First-principles data

| Compound | Symmetry | Case | Theory | Remark | Result | expt. |
|---|---|---|---|---|---|---|
| VTl₃S₄ | I4̄3m | - | DFT-r2SCAN | - | cohesive energy E_coh 3.57 eV atom⁻¹ | - |
| NbI₅ | P1̄ | - | PBE+D3 | - | formation energy -0.4 eV atom⁻¹ | NbI5 (phase not stated): formation enthalpy -268.6 kJ/mol (298 K) |
| A15 V3Si | Pm-3n | - | vdW-DF3-opt2 | - | net magnetization 0.0 μB per atom | - |
| pyrochlore Ti₂Y₂O₇ | Fd3̄m | - | vdW-DF2 | - | unit-cell edge length a 10.303 Å | a = 10.099 Å (293 K, diffraction) |
| AuYGe | P6₃mc | - | RPBE | - | mean atomic volume 22 A^3/atom | volume 20.52 Å³/atom (diffraction) |
| C15 ZrCo2 | Fd-3m | - | B3LYP | in its own antiferromagnetic order | net magnetization 0.0 μB per atom | - |
| Ruddlesden-Popper Sr2TiO4 | I4/mmm | - | DFT (LDA) | of the electrons alone, at long wavelengths | optical refractive index 2.24; optical birefringence 0.0658 | - |
| w-InN | - | - | vdW-DF2 | - | C33 186 GPa; C44 44.2 GPa; C66 51.5 GPa | InN (P63mc): C33 265 GPa (film, grazing-incidence inelastic x-ray scattering), C44 55 GPa (film, grazing-incidence inelastic x-ray scattering), C66 58 GPa (film, grazing-incidence inelastic x-ray scattering) |
| PbBiO2Cl | Cmcm | - | r2SCAN, corrected for spin-orbit coupling | - | formation energy -1.3 eV atom⁻¹ | - |
| antifluorite Be₂C | - | - | vdW-DF2 | - | mean atomic volume 7 A^3/atom | volume 6.77 Å³/atom (diffraction) |
| rock-salt EuTe | Fm3̄m | - | r2SCAN0 | - | Debye temperature (ΘD) 194 K | Debye temperature 140 K (calorimetric, specific heat) |
| C15 Ir₂Gd | - | - | PBE+D3 | - | unit-cell edge length a 7.531 Å | a = 7.55 Å (C15 Cu2Mg type) |
| EuKGeS₄ | P2₁ | - | RPBE | - | unit-cell edge length a 6.867 Å; unit cell dimension b 6.945 Å; cell parameter along the c axis 9.037 Å; beta 106.41 ° | - |
| CdSr₂Ge₂OS₆ | P4̄2₁m | - | DFT-HSE06 | - | unit-cell edge length a 9.685 Å; cell parameter along the c axis 6.251 Å | a = 9.592 Å (tetragonal) |
| calcite-type MnCO₃ | - | - | PBE0 | - | mean atomic volume 10 A^3/atom | volume 10.28 Å³/atom (diffraction) |
| monoclinic GaTlSe₂ | C2/c | - | revPBE+D3 | D3 may have made this false; it relaxed far from the starting structure | mean atomic volume 28 A^3/atom | volume 28.00 Å³/atom (diffraction) |
| rock-salt MgS | Fm3̄m | - | DFT (LDA) | - | formation energy -1.5 eV atom⁻¹ | formation enthalpy -346 kJ/mol (298.15 K) |
| LiGaS2 | Pna21 | - | r2SCANh | - | unit-cell edge length a 6.539 Å; unit cell dimension b 7.870 Å; cell parameter along the c axis 6.229 Å | a = 6.513, b = 7.863, c = 6.218 Å (orthorhombic Pna21, single crystal, X-ray diffraction, on the paper's own axes) |
| KSi₂P₃ | C2/c | - | DFT-HSE06 | - | mean atomic volume 23 A^3/atom | volume 22.44 Å³/atom (296 K, diffraction) |
| B20 CrSi | - | structure from r2SCAN relaxation | RPA | - | formation energy -0.2 eV atom⁻¹ | formation enthalpy -0.31306 eV/atom (298.15 K) |
| BaB₆ | Pm3̄m | - | PBE+D3 | - | C33 402 GPa; C44 111 GPa; C66 111 GPa | - |
| hexagonal close-packed Lu | - | - | DFT-r2SCAN | - | G_iso 36.1 GPa; isotropic Young's modulus 86.5 GPa; C11 98.3 GPa; C12 33.1 GPa; C13 16.5 GPa; C44 35.6 GPa | shear modulus 27.2 GPa (hcp, 300 K), Young's modulus 68.4 GPa (hcp, 300 K), C11 90.25 GPa (hcp, single crystal, 77.2 K), C12 32 GPa (hcp, single crystal, 300 K), C13 28 GPa (hcp, single crystal, 300 K), C44 26.79 GPa (hcp, single crystal, 300 K) |
| ZnTe | F4̄3m | - | BEEF-vdW | - | theoretical energy gap 1.0 eV | band gap 2.26 eV (298 K) |
| Fe₂Se₃O₉ | P6₃/m | - | r2SCAN0 | - | formation energy -1.2 eV atom⁻¹ | Fe2Se3O9 (phase not stated): formation enthalpy -1706.2 kJ/mol (298 K) |
| Al₂Fe₃Si₄ | Cmcm | - | r2SCAN+rVV10 | - | net magnetization 0.0 μB per atom | - |
| CuHg(SeO3)2 | P21/c | - | rVV10 | - | unit-cell edge length a 7.744 Å; unit cell dimension b 10.482 Å; cell parameter along the c axis 7.465 Å; beta 94.00 ° | - |
| α-quartz-type GaAsO₄ | P3₁21 | - | optB86b-vdW, Reuss's bound, as under hydrostatic pressure | - | K0 36 GPa | - |
| A15 IrCr₃ | - | - | DFT-r2SCAN | - | longitudinal velocity of sound 5.32 km s⁻¹; shear sound velocity 3.11 km s⁻¹; Debye temperature (ΘD) 434 K | Debye temperature 449 K (A15) |
| Ga₃Ce₃Ge₂O₁₀S₃ | P6̄2c | - | PBE0 | - | mean atomic volume 16 A^3/atom | - |
| h-InTbO₃ | - | - | vdW-DF-cx | - | mean atomic volume 14 A^3/atom | volume 14.14 Å³/atom (273 K, diffraction) |
| zinc-blende AlAs | F-43m | - | HSE06+D3 | - | theoretical energy gap 2.0 eV | band gap 2.16 eV (298 K) |
| brownmillerite-type Co₂Sr₂O₅ | Ima2 | - | rVV10 | - | net magnetization 0.1 μB per atom | - |